r2SCAN meta-GGA predicts that tetragonal NiTh<sub>4</sub>N<sub>4</sub> (No. 129) has a B<sub>0</sub> of 171 GPa.
r2SCAN+rVV10 gives monoclinic PtVSbS<sub>6</sub> (No. 10) a density ρ of 5.04 g/cm3, an energy above the convex hull of competing phases of 14 meV atom⁻¹ and an E<sub>coh</sub> per atom of 4.17 eV per atom.
r2SCAN+U gives rhombohedral Na<sub>2</sub>Ti<sub>7</sub>V<sub>2</sub>TcO<sub>22</sub> (No. 148) an atomic volume of 10.7 Å³/atom.
r2SCAN meta-GGA predicts that orthorhombic Sr<sub>2</sub>WO<sub>4</sub>S (No. 57) has a net magnetization of 0.00 Bohr magnetons per atom.
r2SCAN+rVV10 predicts that orthorhombic GeTeSe<sub>4</sub> (No. 63) has a density ρ of 5.32 g/cm3, an energy above the convex hull of competing phases of 162 meV atom⁻¹, an E<sub>coh</sub> per atom of 2.89 eV per atom and a Fermi-level density of states of 0.12 per eV per atom.
r2SCAN meta-GGA gives BaHfTe2 (Pm) an atomic volume of 36.8 Å³/atom.
r2SCAN+rVV10 gives monoclinic LaPtPO (No. 15) an enthalpy of formation of -2.14 eV per atom.
r2SCAN+rVV10 gives monoclinic LaAl<sub>3</sub>Te<sub>6</sub> (No. 15) an atomic volume of 33.1 Å³/atom.
r2SCAN meta-GGA predicts that LaCuSi (Pmma) (no spin) has an atomic volume of 21.5 Å³/atom. Measurements on LaCuSi (P63/mmc) find a volume of 21.41 Å³/atom (diffraction).
r2SCAN meta-GGA gives monoclinic Mg<sub>2</sub>ScV<sub>3</sub>N<sub>6</sub> (No. 12) an enthalpy of formation of -1.35 eV per atom.
r2SCAN meta-GGA predicts that trigonal Sc<sub>2</sub>IrO<sub>6</sub> (No. 162) has a B<sub>0</sub> of 211 GPa.
r2SCAN meta-GGA predicts that monoclinic Sr<sub>5</sub>As<sub>2</sub>S<sub>2</sub> (No. 14) has an atomic volume of 29.6 Å³/atom.
r2SCAN meta-GGA predicts that monoclinic SrMn<sub>3</sub>HfN<sub>5</sub> (No. 15) has a density ρ of 6.61 g/cm3, an energy above the convex hull of competing phases of 78 meV atom⁻¹ and an E<sub>coh</sub> per atom of 5.10 eV per atom.
r2SCAN+rVV10 predicts that orthorhombic IrCdIn (No. 47) has a B<sub>0</sub> of 125 GPa.
r2SCAN meta-GGA predicts that tetragonal Fe<sub>2</sub>BeSi (No. 139) has an enthalpy of formation of -0.17 eV per atom.
r2SCANh gives Cs2MnInCrAsF6 (P21) a calculated E<sub>g</sub>^dir of 2.17 eV, a density ρ of 5.12 g/cm3 and an energy above the convex hull of competing phases of 123 meV atom⁻¹.
r2SCAN meta-GGA gives monoclinic Cu<sub>2</sub>TaO<sub>3</sub> (No. 13) (remark: the magnetic order is undecided) a maximum atomic magnetic moment μ<sub>max</sub> of 0.64 Bohr magnetons, a saturation magnetization of 0.04 T, a magnitude of the spin polarization at the Fermi level of 45 % and an energetic preference for ferromagnetism over the lowest-lying alternative ordering of 0.0 meV per magnetic atom.
r2SCAN meta-GGA predicts that Li4NiCuN2 (P-3m1) has a density ρ of 3.47 g/cm3, an energy above the convex hull of competing phases of 32 meV atom⁻¹, an E<sub>coh</sub> per atom of 3.41 eV per atom and a Fermi-level density of states of 0.23 per eV per atom.
r2SCAN+rVV10 predicts that trigonal TiNi<sub>2</sub>As<sub>2</sub> (No. 164) (remark: the magnetic order is undecided) has a net magnetization of 0.07 Bohr magnetons per atom.
r2SCAN+U predicts that tetragonal Cr(OH)Cl<sub>2</sub>·H<sub>2</sub>O (No. 80) has a net magnetization of 0.38 Bohr magnetons per atom.
HSE06, with r2SCAN's spin-orbit correction predicts that monoclinic Rb<sub>7</sub>K<sub>2</sub>Pt<sub>2</sub>C<sub>4</sub>I<sub>5</sub> (No. 12) (light: sun, lifetime: 1, gap: HSE06, bands: semilocal) has a calculated cell absorber E<sub>g</sub> of 1.55 eV.
r2SCAN meta-GGA gives trigonal Ba<sub>2</sub>Sc<sub>2</sub>Se<sub>5</sub> (No. 164) an atomic volume of 29.7 Å³/atom.
r2SCAN meta-GGA gives tetragonal HfNbCu<sub>2</sub> (No. 99) an atomic volume of 15.8 Å³/atom.
r2SCAN meta-GGA predicts that orthorhombic Zr<sub>2</sub>SiN<sub>4</sub> (No. 19) has an enthalpy of formation of -1.60 eV per atom.